Simulation summary

Crystal	Symmetry	System	Method	Remark	Result	experiment
zinc-blende CdS	-	-	DFT-PBE	-	cell parameter a 5.933 angstrom; crystallographic density D$_x$ 4.596 g/cc; average distance from each atom to its closest neighbor 2.569 angstrom; average distance between Cd and its 4 nearest neighbours 2.569 angstrom	a = 5.82 Å (cubic, X-ray diffraction), density = 4.82 g/cm³ (cubic)
Rh$_3$Te$_4$	C2/m	(001)-oriented surface, 17.8 Å slab	DFT-PBEsol	-	mean density of states in a window of roughly ±0.2 eV centred on E$_F$ 0.650 states/eV per atom	-
HfZrGe2O8	I-4	-	DFT (r2SCAN)	doubtful: it includes the strain energy of another functional's geometry	formation energy -2.86 eV per atom	-
CrO$_4$Ti	Cmmm	-	DFT-PBE	-	formation energy -2.40 eV per atom	-
Al$_2$GaO$_6$Sc	R3	neutral Al vacancy defect (v$_{\mathrm{Al}}$) (site 1 of 2), supercell size: 40 atoms	DFT (r2SCAN)	-	calculated maximum gap around the Fermi energy 4.707 eV; calculated energy gap between occupied and unoccupied states 0.129 eV	-
Ag$_2$CuSn	P2$_1$/m	(100)-oriented surface, 4.9 Å slab	DFT-PBE	-	E$_{vac}$ − E$_F$ 4.31 eV	-
Mg$_3$MnTe$_4$	P-4m2	neutral Mn self-interstitial (Mn$_{\mathrm{i}}$), supercell size: 32 atoms	DFT (LDA)	doubtful: the result may have an error that comes from the set-up or the analysis	largest displacement of a host atom 2.404 angstrom	-
Li$_2$NbO$_6$Ta	R3	neutral Ta on the Nb site (Ta$_{\mathrm{Nb}}$), supercell size: 40 atoms	DFT-PBE	-	mean radial displacement of the defect's first coordination shell (positive outward) 0.000 angstrom; largest displacement of a host atom 0.041 angstrom	-
CuS$_2$Sc	P3m1	(11-20)-oriented surface, 3.7 Å slab	DFT-PBE	-	calculated energy gap 1.60 eV	bulk CuS2Sc (P3m1): band gap = 1.8 eV (optical absorption)
CCa$_2$O$_6$Si	R32	-	DFT-PBE	-	transverse elastic wave velocity in the polycrystal 3.364 km s⁻¹; elastic Debye temperature θ$_D$ 469.5 K	-
zinc-blende AlN	-	(110)-oriented surface, 6.2 Å slab	DFT (r2SCAN)	-	IP 5.91 eV	AlN (P63mc): ionisation energy = 9.5 eV (air-exposed epitaxial film, unchanged after sputter and anneal, synchrotron ARUPS)
C$_4$MoSi$_2$W	P3m1	neutral C vacancy defect (v$_{\mathrm{C}}$) (next to 3 Mo and 1 Si), 32-atom supercell, elemental reference states	DFT (LDA)	doubtful: it includes the strain energy of another functional's geometry	energy of formation 0.81 eV	-
NiPdSi$_2$	Pmm2	-	SevenNet-l3i5 (machine-learned potential)	doubtful: it relaxed to a cell whose proportions differ from the given one's by over 8%	softest optical mode frequency at q = 0 (negative if unstable) 138.7 1/cm	-
Al$_2$B$_2$GaP$_5$	R3m	-	DFT-PBEsol	-	formation energy -0.23 eV per atom	-
Al$_5$GaSe$_6$	-	nanosheet	DFT-PBEsol	doubtful	IP 5.75 eV	-
AsAu$_2$Na$_4$Sb	Amm2	-	DFT-PBE	-	longitudinal sound velocity v$_l$ (polycrystalline) 2.831 km s⁻¹; transverse elastic wave velocity in the polycrystal 1.548 km s⁻¹; elastic Debye temperature θ$_D$ 176.0 K	-
As$_2$BaCo$_2$	I4/mmm	(101)-oriented surface, 3.7 Å slab	MACE-MPA-0 (machine-learned potential)	-	γ$_{surf}$ 0.99 J m⁻²	-
Al$_9$Nb$_2$Ta	Immm	(001)-oriented surface, 5.7 Å slab	WC	doubtful: it includes the strain energy of another functional's geometry	γ$_{surf}$ 2.21 J m⁻²	-
YScInN3	-	(010) film, about 7 Å thick (on the ordered crystal's own axes), with Al for the outermost Y	hybrid DFT (HSE06)	-	calculated energy gap 1.74 eV	-
SnPtS2Se2	C2/m	-	PBE+D3(BJ)	-	formation energy -0.41 eV per atom	-
GaIn$_3$SSe$_3$	P3m1	Cd substitutional on In (Cd$_{\mathrm{In}}$) (site 1 of 3), at a (0001) biaxial strain of +3% (ordered structure's axes), site fraction 1/12	PBE+D3	doubtful	net spin magnetisation per cell 0.000 μB; highest spin moment of any atom 0.000 μB	-
O$_2$Zr	P4$_2$/nmc	(100)-oriented surface, 7.1 Å slab	DFT-PBEsol	-	conduction band minimum below the vacuum level 2.42 eV	O2Zr (phase not stated): electron affinity = 2.4 eV
InGaNAs	R3m	(11-20) surface, 7.4 Å film	PW91	doubtful: the cell's symmetry or starting geometry may have kept it from a lower structure	IP 4.65 eV	-
B$_4$MoW	P-3m1	neutral Mo vacancy defect (v$_{\mathrm{Mo}}$), supercell size: 48 atoms	DFT-PBEsol	-	mean density of states in a window of roughly ±0.4 eV centred on E$_F$ 0.274 states/eV per atom	-